Within PBEsol, a slab cut parallel to the (001) plane of GaN (thickness of about 8 Å, with substitution of the outermost Ga by Ti) is found to have a density of states within about 0.2 eV of the Fermi level of 0.406 states/eV per atom. Within PBEsol, the (100) surface plane of WMo2 (#69) (6.3-Å-thick slab) is found to have a density of states within about 0.2 eV of the Fermi level of 1.248 states/eV per atom. wilkmanite (Ni3Se4) (#12) was studied in PBE, where its density of states within about 0.2 eV of the Fermi level equals 0.543 states/eV per atom. A freestanding sheet of AuBiAsBr (#160) (3-layer) was studied in LDA, where its density of states within about 0.2 eV of the Fermi level equals 0.157 states/eV per atom. In2CO (#156) was studied in PBE, where its density of states within about 0.2 eV of the Fermi level equals 0.201 states/eV per atom, its shear modulus (Hill average) equals 32.49 GPa, its Young's modulus (Hill average) equals 87.59 GPa, its elastic constant C11 equals 149.8 GPa, its elastic constant C12 equals 96.87 GPa and its elastic constant C13 equals 66.62 GPa. WNbO4 (#65) was studied in PBE, where its density of states within about 0.2 eV of the Fermi level equals 0.492 states/eV per atom. The (110) surface plane of MnNiAl2 (#123) (4.0-Å-thick slab) was studied in PBE, where its density of states within about 0.2 eV of the Fermi level equals 0.802 states/eV per atom, its spin polarisation near the Fermi level equals -33.92 % and its largest spin moment on one atom equals 3.142 μB. Hf2CO (#166) was studied in r2SCAN, where its density of states within about 0.2 eV of the Fermi level equals 0.249 states/eV per atom. PbSn (Pmma) was studied in PBEsol, where its density of states within about 0.2 eV of the Fermi level equals 0.179 states/eV per atom and its mean Fermi velocity equals 6.158 10⁵ m/s. A freestanding sheet of TlGaSeTe (#160) (3-layer) was studied in LDA, where its density of states within about 0.2 eV of the Fermi level equals 0.096 states/eV per atom. Within r2SCAN+rVV10, the (11-20) surface plane of 6R-CaSi2 (3.9-Å-thick slab) is found to have a density of states within about 0.2 eV of the Fermi level of 0.443 states/eV per atom. Within PBE, In (#229) is found to have a density of states within about 0.2 eV of the Fermi level of 0.472 states/eV per atom and a mean Fermi velocity of 14.64 10⁵ m/s. Within PBEsol, NiPt (#166) is found to have a density of states within about 0.2 eV of the Fermi level of 1.449 states/eV per atom, a mean Fermi velocity of 3.399 10⁵ m/s, a spin polarisation near the Fermi level of -64.64 % and a largest spin moment on one atom of 0.783 μB. Experimentally, Ni0.5Pt0.5 (alloy, Fm-3m) has an ordered moment of 0.28 μB (for Ni, magnetic diffuse neutron scattering). Within MS2, the (001) surface plane of GaAl2 (#15) (11.5-Å-thick slab) (remark: doubtful) is found to have a density of states within about 0.2 eV of the Fermi level of 0.552 states/eV per atom. GeSiCSn (#156) was studied in LDA, where its density of states within about 0.2 eV of the Fermi level equals 0.075 states/eV per atom. The (100) surface plane of LaYSi (#139) (8.9-Å-thick slab) was studied in optB88-vdW, where its density of states within about 0.2 eV of the Fermi level equals 1.295 states/eV per atom. tetragonal LaC2 was studied in PBE, where its density of states within about 0.2 eV of the Fermi level equals 0.348 states/eV per atom and its mean Fermi velocity equals 7.131 10⁵ m/s. The (100) surface plane of γ′-Cu3Al (4.2-Å-thick slab) was studied in r2SCAN, where its density of states within about 0.2 eV of the Fermi level equals 0.414 states/eV per atom. Within PBE+rVV10L, the (0001) surface of 4H-Ag (P63/mmc) (7.1 Å film) is found to have a density of states within about 0.2 eV of the Fermi level of 0.301 states/eV per atom. Within r2SCAN, NbW2CrP2 (#99) is found to have a density of states within about 0.2 eV of the Fermi level of 0.449 states/eV per atom. TiIrO4 (#65) was studied in revPBE, where its density of states within about 0.2 eV of the Fermi level equals 0.365 states/eV per atom. CdNiSe2 (R3m) was studied in PBEsol, where its density of states within about 0.2 eV of the Fermi level equals 0.878 states/eV per atom, its mean Fermi velocity equals 3.134 10⁵ m/s, its spin polarisation near the Fermi level equals -25.42 % and its largest spin moment on one atom equals 0.569 μB. Within r2SCAN, the (100) surface of HfTi2 (C2/m) (4.8 Å film) is found to have a density of states within about 0.2 eV of the Fermi level of 1.590 states/eV per atom. Within LDA, the (100) surface plane of Mo2CSi (#31) (7.5-Å-thick slab) is found to have a density of states within about 0.2 eV of the Fermi level of 0.766 states/eV per atom.